Calculated properties

1. H2CoO2 (P-3m1): r2SCAN magnetic moment per atom 0.60 μB/atom
2. TaTiV2O8 (Cm): r2SCAN magnetic moment per atom 0.25 μB/atom
3. MoSn2S6 (C2/m): LDA magnetic moment per atom 0.00 μB/atom
4. Pb2TiMnO6 (P4/mmm): WC magnetic moment per atom 0.30 μB/atom
5. ZnMnNiO4 (Imma): PBEsol magnetic moment per atom 0.14 μB/atom; vs observed: ZnMnNiO4 (spinel, Fd-3m): saturation moment per atom 0.124 μB (4.2 K)
6. full-Heusler TiCo2Sn, external pressure of 1.5 GPa: LAK magnetic moment per atom 0.50 μB/atom; vs observed: TiCo2Sn (L2_1 Heusler, Fm-3m) at ambient pressure: saturation moment per atom 0.4925 μB (5 K, SQUID magnetometry)
7. Na4RuIrO6 (C2), external pressure of 4 GPa: vdW-DF-cx magnetic moment per atom 0.25 μB/atom
8. TiCrC (P3m1), lattice parameters set to TiWC values: PBE magnetic moment per atom 0.27 μB/atom
9. YFe3 (R-3m), biaxially strained by -1% in the (0001) plane: PBEsol magnetic moment per atom 1.17 μB/atom; vs observed: unstrained YFe3 (R-3m): saturation moment per atom 1.25 μB
10. MnPdNi2 (Pmmm), lattice parameters set to MnFeNi2 values: LDA magnetic moment per atom 0.00 μB/atom
11. MnTiCl6, nanosheet, -2.4% equibiaxial in-plane strain: PBE magnetic moment per atom 0.62 μB/atom
12. L11 CoPt, ferromagnetic: RPBE magnetic moment per atom 1.06 μB/atom; vs observed: CoPt (CuAu type, P4/mmm): saturation moment per atom 1 μB (0 K, ordered state)
13. Lu6Ni2Ga (Immm): PBE magnetic moment per atom 0.00 μB/atom
14. ZrNb2Co2Pd7 (Pmmn): PBE magnetic moment per atom 0.04 μB/atom
15. CoZnO2 (P3m1): r2SCAN (remark: not the ground state) magnetic moment per atom 0.75 μB/atom
16. V2SbAsS6 (Cm), lattice parameters set to V2PAsS6 values: LDA magnetic moment per atom 0.39 μB/atom
17. PbCaFeTaO6 (F-43m): AM05+U magnetic moment per atom 0.50 μB/atom
18. O3-type NaCrS2, (0001)-plane biaxial strain: -3%, cell clamped out of plane: PBE magnetic moment per atom 0.75 μB/atom
19. FeBiI (Pmn21): PBE magnetic moment per atom 0.56 μB/atom
20. TiF (P6_3mc), external pressure of 10 GPa: PBE magnetic moment per atom 0.42 μB/atom
21. Rb4CuPBr3 (P-6m2), external pressure of 1 GPa: RPBE magnetic moment per atom 0.00 μB/atom
22. MnCoPb (F-43m), lattice parameters set to MnCoSb values: PBEsol magnetic moment per atom 1.13 μB/atom
23. SrAgMnAs2 (I-4m2), lattice parameters set to SrCuMnAs2 values: r2SCAN magnetic moment per atom 0.81 μB/atom
24. VPtS4 (P2/m), at 6 GPa: PBE magnetic moment per atom 0.19 μB/atom
25. rock-salt TbN, under uniaxial strain of -0.8% in the [111] direction: PBEsol magnetic moment per atom 3.04 μB/atom; vs observed: unstrained TbN (Fm-3m): saturation moment per atom 3.15 μB (0 K)
26. Fe6AuSn4 (R-3m): LDA magnetic moment per atom 1.10 μB/atom
27. Sc4Co7Ge6 (Im-3m): PBE magnetic moment per atom 0.00 μB/atom
28. fcc Co: LDA magnetic moment per atom 1.57 μB/atom; vs observed: saturation moment per atom 1.7 μB (fcc, approximate value)
29. Na2Mn5O10 (P-1): r2SCAN magnetic moment per atom 1.00 μB/atom
30. CoPd (P3m1): RPBE magnetic moment per atom 1.07 μB/atom; vs observed: CoPd (Fm-3m): saturation moment per atom 1.16 μB (extrapolated to 0 K and infinite field, magnetic induction)
31. LiNiGaCl6 (P-31c), lattice parameters set to LiPdGaCl6 values: PBEsol magnetic moment per atom 0.22 μB/atom
32. Fe2PtCo (I4/mmm), lattice parameters set to Fe2PtPd values: PBEsol magnetic moment per atom 1.90 μB/atom